crystal  space group  case  theory  calculated bandgap energy [eV]  lab value
ordered Ga0.25Al0.75As  P-43m  -  PBEsol  1.0  Ga0.25Al0.75As (alloy, F-43m): band gap = 2.0 eV (300 K, indirect, Schottky barrier photoresponse)
Al2Se3  P3m1  -  HSE06+D3(BJ)  2.2  Al2Se3 (wurtzite, P63mc): band gap = 3.1 eV (298 K)
α-AgGaO2  R-3m  -  HSE06  2.1  optical gap = 2.38 eV (optical onset)
Al2NP  Pmn2_1  under biaxial strain of +1.5% in the (001) plane  r²SCAN0  2.0  -
Ni2SrSi2N  Fmmm  -  vdW-DF3-opt1  0.0  -
D019 Mn3Ge  -  [0001] axis strained uniaxially by -0.75%  PBEsol+DMFT  0.0  unstrained Mn3Ge (phase not stated): band gap = 0 eV (a metal, no gap)
ZnSiN2  R-3m  -  HSE06@PBE  3.6  -
vanadium disulfide (VS2)  R-3m  (0001)-plane biaxial strain: +1.6%, cell clamped out of plane  rVV10  0.0  -